{"formula": "B2 ruthenium aluminide", "case": "+4.5% shear strain between [110] and [001]", "xc": "DFT (PBEsol)", "intrinsic resistivity at 300 K [μΩ·cm]": 7.0, "expt.": "unstrained RuAl (Pm-3m): resistivity 14.3 μΩ cm (polycrystal, 300 K, van der Pauw)"}
{"formula": "AlCNb₂ MAX phase", "case": "-3% biaxial strain in the (10-10) plane", "xc": "DFT (PBEsol)", "intrinsic resistivity at 300 K [μΩ·cm]": 14.8, "expt.": "unstrained AlCNb2 (P63/mmc): resistivity 39 μΩ cm (295 K)"}
{"formula": "fcc platinum", "case": "-3% biaxial strain in the (001) plane", "xc": "DFT (r2SCAN)", "intrinsic resistivity at 300 K [μΩ·cm]": 10.0, "expt.": "unstrained Pt (cubic, Fm-3m): resistivity 10.5 μΩ cm (293 K)"}
{"formula": "D022 tantalum trialuminide", "sg": "I4/mmm", "xc": "DFT (r2SCAN)", "remark": "doubtful", "intrinsic resistivity at 300 K [μΩ·cm]": 23.0, "expt.": "resistivity 141.9 μΩ cm"}
{"formula": "AlB2-type zirconium diboride", "case": "-0.5% biaxial strain in the (10-10) plane", "xc": "DFT (PBEsol)", "intrinsic resistivity at 300 K [μΩ·cm]": 4.7, "expt.": "unstrained ZrB2 (AlB2-type hexagonal, P6/mmm): resistivity 10 μΩ cm (ceramic, 300 K, four-probe ac resistivity)"}
{"formula": "cubic Laves phase Mo₂Zr", "case": "+1.2% biaxial strain in the (001) plane", "xc": "DFT (PBEsol)", "intrinsic resistivity at 300 K [μΩ·cm]": 13.3}
{"formula": "NiSi₂ (nickel disilicide)", "sg": "Fm3̄m", "case": "-1.5% uniaxial strain along [001]", "xc": "DFT (r2SCAN)", "intrinsic resistivity at 300 K [μΩ·cm]": 11.5, "expt.": "unstrained NiSi2 (Fm-3m): resistivity 50 μΩ cm (295 K)"}
{"formula": "MoSb", "sg": "P-6m2", "xc": "DFT (r2SCAN)", "intrinsic resistivity at 300 K [μΩ·cm]": 23.1}
{"formula": "hcp elemental silver", "case": "at 3 GPa", "xc": "DFT (PBEsol)", "intrinsic resistivity at 300 K [μΩ·cm]": 1.8, "expt.": "Ag (Fm-3m) at ambient pressure: resistivity 1.59 μΩ cm (bulk)"}
{"formula": "bcc sodium", "case": "-1% biaxial strain in the (110) plane", "xc": "DFT (PBEsol)", "intrinsic resistivity at 300 K [μΩ·cm]": 3.5, "expt.": "unstrained Na (Im-3m): resistivity 4.77 μΩ cm (polycrystal, 293 K, handbook value)"}
{"formula": "Rb", "sg": "Fm-3m", "xc": "DFT (PBEsol)", "intrinsic resistivity at 300 K [μΩ·cm]": 11.4, "expt.": "Rb (bcc, Im-3m): resistivity 13.1 μΩ cm (298 K)"}
{"formula": "NaTl-type lithium aluminide", "case": "+3% uniaxial strain along [111], other dimensions held", "xc": "DFT (PBEsol)", "intrinsic resistivity at 300 K [μΩ·cm]": 30.3, "expt.": "unstrained LiAl (NaTl type, Fd-3m): resistivity 10 μΩ cm (approximate value)"}
{"formula": "hcp magnesium metal", "sg": "P6₃/mmc", "case": "+1.5% biaxial strain in the (0001) plane", "xc": "DFT (r2SCAN)", "intrinsic resistivity at 300 K [μΩ·cm]": 4.4, "expt.": "unstrained Mg (P63/mmc): resistivity 4.45 μΩ cm (99% purity)"}
{"formula": "CsCl-type ruthenium monosilicide", "xc": "DFT (r2SCAN)", "intrinsic resistivity at 300 K [μΩ·cm]": 4.7}
{"formula": "RuO2", "sg": "P42/mnm", "case": "+1% uniaxial strain along [110], other dimensions held", "xc": "DFT (PBEsol)", "intrinsic resistivity at 300 K [μΩ·cm]": 42.3, "expt.": "unstrained RuO2 (rutile, P42/mnm): resistivity 35 μΩ cm (300 K)"}
{"formula": "AuAgIn", "sg": "F-43m", "xc": "DFT (PBEsol)", "intrinsic resistivity at 300 K [μΩ·cm]": 11.2}
{"formula": "C₂TiV", "sg": "P4/mmm", "xc": "DFT (PBEsol)", "intrinsic resistivity at 300 K [μΩ·cm]": 27.7}
{"formula": "hcp Li", "sg": "P63/mmc", "case": "+1.5% uniaxial strain along [0001]", "xc": "DFT (r2SCAN)", "intrinsic resistivity at 300 K [μΩ·cm]": 8.9, "expt.": "unstrained Li (bcc, Im-3m): resistivity 8.5 μΩ cm"}
{"formula": "ZrHfNb2N4", "sg": "P-6m2", "xc": "DFT (PBEsol)", "intrinsic resistivity at 300 K [μΩ·cm]": 26.5}
{"formula": "Hf2Ge", "sg": "I4/mcm", "case": "+2.4% biaxial strain in the (001) plane", "xc": "DFT (PBEsol)", "remark": "doubtful", "intrinsic resistivity at 300 K [μΩ·cm]": 28.8, "expt.": "unstrained Hf2Ge (I4/mcm): resistivity 40 μΩ cm (polycrystal, 293 K, four-probe)"}
{"formula": "CGeTi₂ MAX phase", "case": "at 9 GPa", "xc": "DFT (PBEsol)", "intrinsic resistivity at 300 K [μΩ·cm]": 12.8, "expt.": "CGeTi2 (211 MAX phase, P63/mmc) at ambient pressure: resistivity 30 μΩ cm (300 K)"}
{"formula": "NiAs-type scandium monotelluride", "sg": "P6₃/mmc", "case": "+2.4% uniaxial strain along [0001], other dimensions held", "xc": "DFT (PBEsol)", "intrinsic resistivity at 300 K [μΩ·cm]": 52.7}
{"formula": "rock-salt LaTe", "sg": "Fm-3m", "case": "-4.5% biaxial strain in the (111) plane", "xc": "DFT (PBEsol)", "remark": "doubtful", "intrinsic resistivity at 300 K [μΩ·cm]": 19.3, "expt.": "unstrained LaTe (NaCl type, Fm-3m): resistivity 50 μΩ cm"}
{"formula": "rock-salt HfN", "sg": "Fm-3m", "case": "at 4.5 GPa", "xc": "DFT (r2SCAN)", "intrinsic resistivity at 300 K [μΩ·cm]": 14.6, "expt.": "HfN (rock-salt, Fm-3m) at ambient pressure: resistivity 33 μΩ cm (bulk, approximate)"}
{"formula": "MoSi2-type PdTi₂", "sg": "I4/mmm", "case": "+1.5% biaxial strain in the (001) plane, other dimensions held", "xc": "DFT (PBEsol)", "intrinsic resistivity at 300 K [μΩ·cm]": 16.5}
{"formula": "Cu", "sg": "Fm-3m", "case": "+1.5% biaxial strain in the (001) plane", "xc": "DFT (r2SCAN)", "intrinsic resistivity at 300 K [μΩ·cm]": 1.7, "expt.": "unstrained Cu (fcc, Fm-3m): resistivity 1.72 μΩ cm (293 K)"}
{"formula": "Ag₂AlTi", "sg": "P4mm", "case": "on the lattice of TiCu2Al", "xc": "DFT (PBEsol)", "intrinsic resistivity at 300 K [μΩ·cm]": 15.4}
{"formula": "NbW", "sg": "Pm3̄m", "case": "1 + 1 superlattice", "xc": "DFT (PBEsol)", "intrinsic resistivity at 300 K [μΩ·cm]": 4.0}
{"formula": "C15 TaV2", "sg": "Fd-3m", "case": "at 4 GPa", "xc": "DFT (PBEsol)", "intrinsic resistivity at 300 K [μΩ·cm]": 80.0}
{"formula": "face-centered cubic titanium", "case": "+1.6% biaxial strain in the (111) plane", "xc": "DFT (r2SCAN)", "intrinsic resistivity at 300 K [μΩ·cm]": 43.8, "expt.": "unstrained Ti (P63/mmc): resistivity 42 μΩ cm (293 K, handbook value)"}
{"formula": "V", "sg": "Im-3m", "xc": "DFT (PBEsol)", "intrinsic resistivity at 300 K [μΩ·cm]": 25.4, "expt.": "resistivity 20.2 μΩ cm (300 K)"}
{"formula": "Ta2HfC3", "sg": "I4/mmm", "xc": "DFT (PBEsol)", "intrinsic resistivity at 300 K [μΩ·cm]": 17.9}